Computed values

According to r2SCAN, La2Zn17 [R-3m] has a volume of 16.3 Å³/atom. Experimentally, it has a volume of 16.89 Å³/atom (diffraction).

According to r2SCAN, YCuP [P-6m2] has a permittivity at 633 nm (ε1) of 17 and a permittivity at 633 nm (ε2) of 17.